Simulation summary

| Compound | Space group | Case | measured | Theory | Result |
|---|---|---|---|---|---|
| In$_{2}$PAs | R-3m | - | - | r²SCAN | heat of formation -0.13 eV per atom |
| cubic boron nitride | - | -3% [110] uniaxial strain | unstrained BN (F-43m): volume = 5.91 Å³/atom (diffraction) | PET-OMat-S (machine-learned potential) | volume per atom 5.8 Å³ per atom |
| hcp magnesium | P6$_{3}$/mmc | (10-10)-plane biaxial strain: +4.5%, cell clamped out of plane | - | PBEsol | average DOS within approximately ±0.2 eV of the Fermi level 0.446 states/eV per atom; direction-averaged Drude plasma frequency 7.842 eV; direction-averaged ρλ 9.530 10⁻¹⁶ Ω m²; mean in-plane normal stress in the tension-positive convention 2.897 GPa |
| L12 Ni$_{3}$Ge | - | - | C11 = 263 GPa (single crystal), C12 = 143 GPa (L12), C44 = 103 GPa (L12) | PBEsol | G$_{VRH}$ 98.51 GPa; Young's modulus (Voigt–Reuss–Hill average) 256.8 GPa; C$_{11}$ 313.9 GPa; C$_{12}$ 169.2 GPa; C$_{44}$ 121.2 GPa; Poisson's ratio (Voigt–Reuss–Hill average) 0.303 |
| TaNbMo$_{2}$ | Fm-3m | - | - | r²SCAN | heat of formation -0.16 eV per atom |
| ScIn3N4 | P3m1 | - | - | MS2 | theoretical lowest direct bandgap 0.542 eV |
| zinc-blende boron phosphide | - | -3% strain along the [111] axis, no transverse cell relaxation | unstrained BP (F-43m): band gap = 2.1 eV (indirect) | HSE06 | theoretical energy band gap 1.81 eV |
| GaAlN$_{2}$ | P3m1 | under biaxial strain of +1.2% in the (0001) plane | - | RPBE | CBM effective mass 0.21 mₑ |